SrZn13 (Fm-3c): theory against experiment

Lattice constant a
- measured: 12.239 Å (NaZn13 type (D2_3), X-ray diffraction)
- measured: 12.23 Å (NaZn13 type)
- measured: 12.22 Å (NaZn13 type (D2_3))
- calculated, DFT (PBEsol): 12.02 Å

Volume
- measured: 16.37 Å³/atom (diffraction)
- calculated, MACE-MPA-0 (machine-learned potential): 16.57 Å³/atom
- calculated, DFT (r2SCAN): 15.8 Å³/atom
- calculated, DFT (PBEsol): 15.49 Å³/atom